Within LDA, Ti4CN3 (space group R-3m) is found to have a density of states within about 0.2 eV of the Fermi level of 0.358 states/eV per atom.
Within r2SCAN+rVV10+SOC, MoWTaP3 (space group Amm2) (+2.4% axial strain in the [100] direction) is found to have a density of states within about 0.2 eV of the Fermi level of 0.413 states/eV per atom.
ordered OsIn0.5Ga0.5Zn2 (space group R-3m) was studied in PBEsol, where its density of states within about 0.2 eV of the Fermi level equals 0.523 states/eV per atom.
Lu (space group P63/mmc) (+3% biaxial strain in the (0001) plane, other dimensions held) was studied in optB88-vdW, where its density of states within about 0.2 eV of the Fermi level equals 1.668 states/eV per atom, its mean Fermi velocity equals 3.161 10⁵ m/s, its energy relative to the unstrained cell equals 19.11 meV/atom and its mean in-plane stress, positive in tension equals 3.404 GPa.
ZnB4Sn (space group Pmmm) was studied in optB88-vdW, where its density of states within about 0.2 eV of the Fermi level equals 0.253 states/eV per atom.
Within WC, Nb4CP3 (space group Pmmm) is found to have a density of states within about 0.2 eV of the Fermi level of 0.574 states/eV per atom.
Within PBEsol, MoVN2 (space group P4/mmm) (at 3 GPa) is found to have a density of states within about 0.2 eV of the Fermi level of 0.791 states/eV per atom and a spin polarisation near the Fermi level of 15.41 %.
PtNiGeSi (space group P21) was studied in SCAN, where its density of states within about 0.2 eV of the Fermi level equals 0.396 states/eV per atom.
Within PBEsol, Pd2CoMn (space group Pmmm) (ε_biax = -1.2% in the (100) plane) is found to have a density of states within about 0.2 eV of the Fermi level of 0.862 states/eV per atom, a mean Fermi velocity of 2.933 10⁵ m/s, a spin polarisation near the Fermi level of -62.31 % and a largest spin moment on one atom of 3.711 μB.
Within revPBE, a sheet of TiSe2 (on the lattice of TiS2) is found to have a density of states within about 0.2 eV of the Fermi level of 0.348 states/eV per atom.
Pb2Pd (space group I4/mcm) (+3% axial strain in the [001] direction) was studied in r²SCAN, where its density of states within about 0.2 eV of the Fermi level equals 0.504 states/eV per atom.
Within LAK, bismuth ferrite (space group P4mm) (using the BiRuO3 cell parameters) is found to have a density of states within about 0.2 eV of the Fermi level of 0.157 states/eV per atom, a spin polarisation near the Fermi level of -4.99 % and a largest spin moment on one atom of 4.142 μB. When unstrained BiFeO3 (rhombohedrally distorted perovskite, R3c) is measured, the ordered moment is 4.11 μB (single crystal, for Fe).